First-principles data

Q: What does PBE+D3(BJ) give for GeO2 (space group P63/mmc) (remark: doubtful: it includes the strain energy of another functional's geometry)?
A: The ΔEf is -1.43 eV/atom.
Experiment gives GeO2 (phase not stated) a formation enthalpy of -580 kJ/mol (298 K).

Task: estimate the MACE-MPA-0 (machine-learned potential) result for In₃As₂Sb (space group Cm) (Cm order with 44% unlike pairs).
Answer: V/N 31.8 Å3/atom

Q: What does B3LYP give for TiAlI₆ (space group R3)?
A: The largest atomic spin magnetic moment is 0.878 Bohr magnetons.

Q: What does EAM (force field) give for CoFe (space group C2/m)?
A: The V/N is 11.4 Å3/atom.
In the lab, CoFe (Pm-3m) shows a volume of 11.66 Å³/atom (diffraction).

Task: estimate the GGA-PBE result for MgPbSSe (space group R3m) (-0.8% biaxial strain in the (11-20) plane).
Answer: lowest q = 0 optical phonon frequency ν_opt (minus sign if imaginary) 67.12 1/cm

Q: What does GGA-PBEsol give for Co₄NiSi₁₀ (space group I4/m) (-2.25% biaxial strain in the (001) plane, other dimensions held)?
A: The electronic DOS in a window of about ±0.4 eV centered on the Fermi energy is 0.264 states/eV per atom and the mean in-plane stress (negative in compression) is -10.49 GPa.

Q: What does r²SCAN give for ordered Ge₀.₄Si₀.₆ (space group Imm2)?
A: The unit cell dimension a is 3.905 Å, the b is 3.908 Å, the length of lattice vector c is 27.61 Å, the density is 3.618 g/cm³ and the mean distance to the closest neighbouring atom is 2.384 Å.

Q: What does GGA-PBE give for LaZn3Si2 (space group P6/mmm)?
A: The lowest q = 0 optical phonon frequency ν_opt (minus sign if imaginary) is 65.84 1/cm.